Simulation summary

[DFT (r2SCAN)] face-centered cubic copper: volume = 11 Å3/atom; vs lab value: volume = 11.81 Å³/atom (diffraction)